Simulation summary

| Compound | Symmetry | System | Functional | Remark | Result | measured |
|---|---|---|---|---|---|---|
| ZrMo2O8 | P-31c | (0001) surface | r²SCAN+rVV10 | - | E_vac − E_CBM (semilocal DFT) 5.62 eV; semilocal IP 9.12 eV | - |
| CaCN2 (calcium carbodiimide) | R-3m | - | the study of doping limits (r²SCAN, against HSE06's band edges) | - | lowest Fermi level attainable by p-type doping, referenced to the VBM 0.97 eV; n-type Fermi-level pinning position below the conduction band edge -0.01 eV | - |
| Ba2SiS4 | P21/m | - | an estimate of Ce³⁺'s light (PBEsol ΔSCF and a learned potential's force constants) | - | estimated Stokes shift of the Ce³⁺ emission 0.29 eV; estimated FWHM of each of the two Ce³⁺ emission bands at 300 K 210 meV | - |
| AgBSe2 | I-42d | - | r²SCAN+rVV10 | - | theoretical energy band gap 2.06 eV | - |
| rubidium silver mercury chloride Rb2AgHg2Cl8 | C2/m | - | r²SCAN+rVV10 | - | average volume per atom 27.2 Å³/atom | - |
| Ni2O5P | Pnma | - | DFT-r2SCAN | the magnetic order is undecided | largest local moment 1.70 μB; saturation magnetic polarisation J_s 0.14 T; modulus of the electron spin polarization P(E_F) 94 %; energetic preference for ferromagnetism over the lowest-lying alternative ordering -2 meV per magnetic atom | - |
| intermetallic ScNiGa5 | P4/mmm | (112) facet | DFT-r2SCAN | on (112), C next to Ga, O to Ga and Sc | kinetic barrier to dissociation of surface-bound CO2 with the r2SCAN meta-GGA 0.42 eV; E_TS(CO2 dissociation, r²SCAN) 0.14 eV | - |
| intermetallic TaPd6Ag | P4/mmm | - | DFT-r2SCAN | - | D_calc 12.53 g/cm³; energy relative to competing phases -6 meV per atom; cohesive energy E_c 4.75 eV per atom; D(E_F) 0.59 per eV per atom | - |
| Ti2Ni | Fd-3m | - | DFT-r2SCAN | - | E_form -0.28 eV per atom | formation enthalpy = -80.4 kJ/mol (298 K) |
| V3K2O8 fresnoite | - | - | r²SCAN, with HSE06's ε∞ | - | static relative permittivity 8.5 | - |
| intermetallic BaGa | R-3m | - | r²SCAN+rVV10 | - | modulus of elasticity in shear 10 GPa; Young's modulus of elasticity 25 GPa | - |
| BiIn2AsS6 | P21 | - | r²SCAN+rVV10 | - | average volume per atom 23.3 Å³/atom | - |
| ScMnOs | Cmcm | - | DFT-r2SCAN | - | E_form -0.40 eV per atom | - |
| BiFeO3 (BFO) | R-3 | - | r²SCAN+U | - | theoretical smallest valence-to-conduction band separation at the same k-point 2.43 eV | - |
| CuGe2P3 | Cc | - | r²SCAN+rVV10 | - | D_calc 4.41 g/cm³; energy relative to competing phases -36 meV per atom; cohesive energy E_c 3.95 eV per atom | CuGe2P3 (phase not stated): density = 4.318 g/cm³ |
| intermetallic Ti3Al7 | Cmmm | - | DFT-r2SCAN | - | bulk modulus K 117 GPa | - |
| Ti15ReN8 | Imm2 | - | DFT-r2SCAN | - | D_calc 5.77 g/cm³; energy relative to competing phases 87 meV per atom; cohesive energy E_c 6.22 eV per atom; D(E_F) 0.49 per eV per atom | - |
| Al11O15N | P1 | (001) facet | r²SCAN+rVV10 | may be polar | specific surface energy 1.93 J/m^2 | - |
| intermetallic LaMg2Ag4 | I4/mmm | - | DFT-r2SCAN | - | D_calc 7.05 g/cm³; energy relative to competing phases -15 meV per atom; cohesive energy E_c 2.96 eV per atom; D(E_F) 0.55 per eV per atom | - |
| MgMnF5 | P-1 | start: r²SCAN | spin-polarised G₀W₀@r²SCAN | - | G0W0 quasiparticle energy of the lowest unoccupied d level measured from E_C (r2SCAN start) 0.00 eV | - |
| hafnium zirconium oxide HfZrO | P2_1/c | (102) facet | DFT-r2SCAN | - | electron work function 3.80 eV | - |
| CdGaSbSe | R3m | - | r²SCAN+rVV10 | - | E_form -0.45 eV per atom | - |
| B11 TiAg | P4/nmm | - | DFT-r2SCAN | - | D_calc 7.55 g/cm³; energy relative to competing phases -11 meV per atom; cohesive energy E_c 3.83 eV per atom; D(E_F) 0.33 per eV per atom | - |
| CdAg2SiTeS3 | Cm | Si_{Te} center | the study of a defect (r²SCAN, along one configuration coordinate) | - | defect emission linewidth (FWHM) at T = 300 K 0.28 eV; HR factor of the defect 8.1 | - |
| scandium indium selenide ScInSe2 | R-3m | - | HISS | - | HISS-predicted energy gap 0.58 eV; offset of the lowest direct gap above the band gap calculated with HISS 1.23 eV | - |
| HoVO4 (holmium vanadate) | I4_1/amd | - | DFT-r2SCAN | 4f levels left out | theoretical energy band gap 3.33 eV | band gap = 3.79 eV (optical absorption) |
| Zn2AsN3 | Cmc21 | - | r²SCAN+rVV10 | - | D_calc 6.02 g/cm³; energy relative to competing phases -41 meV per atom; cohesive energy E_c 3.62 eV per atom | - |
| SnBe2SiAs4 | I-4 | - | r²SCAN+rVV10 | - | average volume per atom 20.4 Å³/atom | - |
| silver zinc gallium selenide AgZnGaSe3 | Cm | (001) facet | r²SCAN+rVV10 | - | specific surface energy 0.55 J/m^2 | - |
| scandium nickel silicide ScNiSi3 | Cmmm | - | DFT-r2SCAN | - | average volume per atom 15.1 Å³/atom | - |
| lithium silver antimonide LiAg4Sb | Cmmm | (010) facet | DFT-r2SCAN | - | electron work function 3.82 eV | - |
| strontium scandium niobium oxide Sr2ScNbO6 | P2_1/c | - | DFT-HSE06 | - | theoretical energy band gap 4.58 eV | - |